Calculated properties

monoclinic MoZrSe3Te (Pm, no. 6)
functional: r2SCAN+rVV10
formation energy: -0.83 eV per atom

orthorhombic CoPtCuAl3 (Pmm2, no. 25)
functional: PET-OMat-S (machine-learned potential)
lowest optical phonon at the zone centre (negative if imaginary): -107.5 cm⁻¹

V2Ir3Ag (P4/mmm)
functional: DFT-PBEsol
volume: 14.2 Å³ per atom

HfN (P-62m)
functional: DFT-HSE06
calculated band gap: 0.00 eV
experiment: HfN (Fm-3m): band gap 0 eV (a metal, no gap)

cubic Co (Pm-3n, no. 223)
functional: DFT-r2SCAN
magnetic moment: 1.86 μB per atom
experiment: Co (P63/mmc): saturation moment per atom 1.72 μB (single crystal, Magnetization curves down to 2.4 K)

rhombohedral P, (0001) in-plane biaxial strain of -1%
functional: HSE06+D3(BJ)
density of states within about 0.2 eV of the Fermi level: 0.131 states/eV per atom

trigonal Zr3CN2 (P-3m1, no. 164)
functional: LAK
remark: doubtful: it includes the strain energy of another functional's geometry
energy relative to the P-6m2 order: -4.251 meV/atom

orthorhombic PbHg3S2Se2 (Fmm2, no. 42)
functional: HLE16
mean electronic relative permittivity: 6.708
long-wavelength refractive index (mean over directions): 2.590

monoclinic C18H16O2 (P2_1/c, no. 14)
functional: DFT-r2SCAN
calculated band gap: 2.95 eV

rhombohedral K2InYI6 (R3, no. 146)
functional: DFT-HSE06
density: 3.607 g/cm³
mean distance to the nearest neighbour: 3.177 Å
lattice constant a: 8.623 Å
lattice constant c: 22.37 Å
mean distance from the Y site to its 6 nearest neighbours: 3.039 Å

V3Cr2C2N3 (R3m)
functional: DFT-r2SCAN
remark: doubtful: it includes the strain energy of another functional's geometry
formation energy: -0.74 eV per atom

orthorhombic K2CdGe (Cmcm, no. 63)
functional: DFT-PBEsol
volume: 32.7 Å³ per atom